Simulation summary

## GeP in R3m, rhombohedral, two-dimensional crystal, 3 layers
HSE06+D3(BJ) results
theoretical minimum direct band gap: 2.231 eV
experiment: bulk GeP (C2/m): band gap 0.9 eV

## Sn$_{3}$S$_{4}$Se$_{2}$ in R3, rhombohedral
evGW0@r²SCAN results
theoretical minimum direct band gap: 2.416 eV

## Cu$_{2}$CrSe$_{4}$ in I-42m, tetragonal, two-dimensional crystal, 3 layers
hybrid DFT (HSE06) results
theoretical minimum direct band gap: 1.120 eV

## Li2H6PtO6 in P-3, sheet, 1 layer
DFT (r2SCAN) results
theoretical minimum direct band gap: 3.583 eV

## K2CdSnS4 in I-42m, (001) surface, 13.4 Å film
hybrid DFT (HSE06) results
theoretical minimum direct band gap: 1.136 eV

## LiLuTe$_{2}$ in R-3m, rhombohedral
MS-PBEl results
theoretical minimum direct band gap: 2.502 eV

## BiAlO$_{3}$, (001)-oriented film, about 10 Å thick (on the ordered crystal's own axes), with La for the outermost Bi
HISS+SOC results
theoretical minimum direct band gap: 4.435 eV

## HfTeSe$_{4}$ in C2/m, monoclinic
HSE03+SOC results
theoretical minimum direct band gap: 0.761 eV
hole effective mass m$_{h}$* harmonically averaged over directions: 0.175 m₀

## KBiSeTe(11-20) surface in R3m, rhombohedral, 4.4 Å film
HISS+SOC results
theoretical minimum direct band gap: 2.044 eV

## BaMg$_{2}$O$_{3}$ in Immm, orthorhombic
r²SCAN+D3(BJ) results
theoretical minimum direct band gap: 4.014 eV

## GaAlPSb in Cm, (010) surface, 10.2 Å film
HISS results
theoretical minimum direct band gap: 1.866 eV

## Pb3Sn2Se5 in R-3m, (11-20) surface, 8.5 Å film
hybrid DFT (HSE06) results
theoretical minimum direct band gap: 1.492 eV

## perovskite SrHfS3 in Pnma, (100) surface, 7.0 Å film
HISS+SOC results
theoretical minimum direct band gap: 3.347 eV

## CsRbTlBi, (010)-oriented film, about 9 Å thick (on the ordered crystal's own axes), with Na for the outermost Rb
hybrid DFT (HSE06) results
theoretical minimum direct band gap: 0.689 eV

## ThCuAsO(100) surface in P4/nmm, tetragonal, 7.9 Å film
N12-SX results
theoretical minimum direct band gap: 0.576 eV

## Y$_{2}$ScIn$_{3}$Se$_{6}$(010) surface in C2/m, monoclinic, 18.0 Å film
HISS results
theoretical minimum direct band gap: 1.691 eV

## Ga$_{2}$Al$_{2}$NP$_{3}$ in Cm, monoclinic
r²SCAN+SOC results
theoretical minimum direct band gap: 0.864 eV

## InTaO$_{4}$(001) surface in C2/m, monoclinic, 6.6 Å film
HSEsol results
theoretical minimum direct band gap: 3.987 eV

## (11-20)-oriented AuNSr<sub>2</sub> surface in R-3m, rhombohedral, 3.8 Å thin film
DFT-PBEsol results
theoretical minimum direct band gap: 0.751 eV

## PbTi$_{2}$O$_{5}$ in Pmmn, orthorhombic
HSE12s results
theoretical minimum direct band gap: 4.438 eV

## SrNiO$_{3}$(001) surface in Pnma, orthorhombic, 5.3 Å film
hybrid DFT (HSE06) results
theoretical minimum direct band gap: 1.380 eV

## ordered Sc$_{0.4}$In$_{0.4}$Ga$_{0.2}$N(110) surface in C2/m, monoclinic, 12.1 Å film
HISS results
theoretical minimum direct band gap: 2.045 eV

## CsYCdBr$_{6}$(11-20) surface in P312, trigonal, 14.3 Å film
DFT (r2SCAN) results
theoretical minimum direct band gap: 3.597 eV

## KLi$_{2}$Sb, (010)-oriented film, about 14 Å thick (on the ordered crystal's own axes), with Ag for the outermost Li
HISS+SOC results
theoretical minimum direct band gap: 1.705 eV

## ZrSn$_{2}$SSe$_{5}$ in Cm, monoclinic, two-dimensional crystal, 2 layers
r²SCAN+D3(BJ) results
theoretical minimum direct band gap: 0.978 eV

## Rb2MgHF3 in Immm, (100) surface, 6.1 Å film
HISS+SOC results
theoretical minimum direct band gap: 5.009 eV

## K$_{2}$Pd$_{3}$Te$_{4}$(001) surface in Fmmm, orthorhombic, 13.5 Å film
HISS results
theoretical minimum direct band gap: 1.344 eV

## Sr$_{3}$CoC$_{3}$N$_{3}$(0001) surface in P6$_{3}$/m, hexagonal, 10.7 Å film
N12-SX results
theoretical minimum direct band gap: 1.020 eV

## CoTeI in P2$_{1}$/m, monoclinic, two-dimensional crystal, 1 layer
TASK results
theoretical minimum direct band gap: 1.233 eV

## CsInBr$_{2}$(001) surface in C2/c, monoclinic, 13.3 Å film
sX-LDA results
theoretical minimum direct band gap: 2.778 eV

## ordered Hf$_{0.4}$Zr$_{0.6}$Se$_{2}$ in C2/m, monoclinic, two-dimensional crystal, 1 layer
DFT (LDA) results
theoretical minimum direct band gap: 0.436 eV

## HgGa$_{2}$Se$_{2}$, (010)-oriented film, about 9 Å thick ({11-20} on the underlying hexagonal axes)
sX-LDA results
theoretical minimum direct band gap: 1.002 eV